{"compound": "Ca3W2O9", "space_group": "R-3m", "method": "DD-RSH-CAM", "theoretical band-gap energy [eV]": 4.91}
{"compound": "hexagonal BaBr2", "space_group": "P-62m", "system": "+1.5% uniaxial strain along [1-100]", "method": "PET-OMat-S+D3(BJ) (machine-learned potential)", "strain energy per atom [meV atom⁻¹]": 0.679, "axial stress under uniaxial loading (tensile positive) [GPa]": 0.432}
{"compound": "HgZnSe₂", "space_group": "P4̄m2", "system": "at a pressure of 3 GPa", "method": "PBEsol", "average volume per atom [A^3/atom]": 24.4}
{"compound": "PdNiSi₂", "space_group": "Pmn2₁", "method": "PBEsol", "B0 [GPa]": 176}
{"compound": "Sc₃AlSi₂", "space_group": "Immm", "method": "PET-OMat-S (machine-learned potential)", "average volume per atom [A^3/atom]": 18.9}
{"compound": "LiRhF₄", "space_group": "Cmmm", "method": "r2SCAN+D3(BJ)", "remark": "doubtful", "harmonic mean of the directional hole effective masses [m_0]": 4.066}
{"compound": "Ag₂Au₂SnSb", "space_group": "P4mm", "method": "OFR2", "electronic density of states near the Fermi level (within about 0.2 eV) [states/eV per atom]": 0.312}
{"compound": "Mg₃Zr₂TiPd₆", "space_group": "Immm", "method": "EAM (force field)", "B0 [GPa]": 139}
{"compound": "PdPtS₄Cl₄", "space_group": "P1̄", "method": "HSE06+D3(BJ)", "ΔE_mix vs. C2/m PtS₂Cl₂ and C2/m PdS₂Cl₂ [meV atom⁻¹]": 0.539}
{"compound": "Hf2SnS5Te", "space_group": "P1", "method": "LDA", "average volume per atom [A^3/atom]": 23.1}
{"compound": "Nb₂WMoC₄", "space_group": "P3m1", "method": "LDA", "electronic density of states near the Fermi level (within about 0.2 eV) [states/eV per atom]": 0.416}
{"compound": "LuScCu₂O₄", "space_group": "P3̄m1", "method": "MACE-MPA-0+D3(BJ) (machine-learned potential)", "isotropic shear modulus μ (Hill approximation) [GPa]": 34.15, "modulus of elasticity (Hill average) [GPa]": 94.61, "c11 [GPa]": 209.6, "c12 [GPa]": 75.02, "c13 [GPa]": 94.14, "c33 [GPa]": 322.6}
{"compound": "Ba2GaSn", "space_group": "Amm2", "method": "PBEsol", "average volume per atom [A^3/atom]": 36.2}
{"compound": "CsHS", "space_group": "P2₁/m", "method": "HSE06", "theoretical direct band gap [eV]": 4.255}
{"compound": "TiNbMoCu", "space_group": "F4̄3m", "system": "-0.5% (001) biaxial strain", "method": "HSE06", "electronic density of states near the Fermi level (within about 0.2 eV) [states/eV per atom]": 0.756, "average electron speed at the Fermi level [10⁵ m/s]": 4.154, "strain energy per atom [meV atom⁻¹]": 0.336, "mean in-plane stress σ∥ (positive = tensile) [GPa]": -0.890}
{"compound": "Ge₃C", "space_group": "P4̄m2", "method": "OFR2", "electronic density of states near the Fermi level (within about 0.4 eV) [states/eV per atom]": 0.104}
{"compound": "La₃NiAl₅", "space_group": "P6̄2m", "method": "SCAN", "formation enthalpy [eV per atom]": -0.48}
{"compound": "Be2SnSiAs4", "space_group": "I-4", "system": "+1.6% biaxial strain in the (110) plane", "method": "HSE06", "lattice parameter c [angstrom]": 11.13, "crystallographic density Dx [g/cm3]": 4.599, "mean nearest-neighbour distance [angstrom]": 2.330, "min. Si–1NN distance [angstrom]": 2.388, "distance from silicon to the furthest atom in its first coordination sphere [angstrom]": 2.403, "out-of-plane strain normal to (110) [%]": -0.676}
{"compound": "TaNbPt₄Al₆", "space_group": "I4/mmm", "method": "r2SCAN+rVV10", "average volume per atom [A^3/atom]": 15.1}
{"compound": "KCuSe", "space_group": "Cmcm", "system": "keeping the KCuS lattice", "method": "r2SCAN+D3(BJ)-ATM", "theoretical direct band gap [eV]": 1.895}
{"compound": "BiSBr", "space_group": "P2₁/m", "system": "+0.8% (100) biaxial strain", "measured": "unstrained BiSBr (Pnma): volume 26.00 Å³/atom (diffraction)", "method": "SCAN+rVV10", "average volume per atom [A^3/atom]": 30.2}
{"compound": "InGa₃PSb₂As", "space_group": "Pmm2", "system": "-1% [001] uniaxial strain", "method": "LDA", "remark": "without LO-TO splitting", "highest phonon wavenumber at q = 0 (without LO–TO splitting) [cm^-1]": 318}
{"compound": "La₃Ga₂", "space_group": "I4/mmm", "system": "+3% biaxial strain in (001), no Poisson relaxation", "method": "r2SCAN+SOC", "electronic density of states near the Fermi level (within about 0.2 eV) [states/eV per atom]": 1.235, "strain energy per atom [meV atom⁻¹]": 13.82, "mean in-plane stress σ∥ (positive = tensile) [GPa]": 2.376}
{"compound": "LiNbO3-type ZnGeO₃", "system": "+1.8% shear, axes [11̄00] and [112̄0]", "method": "PBEsol", "remark": "without LO-TO splitting", "highest phonon wavenumber at q = 0 (without LO–TO splitting) [cm^-1]": 715}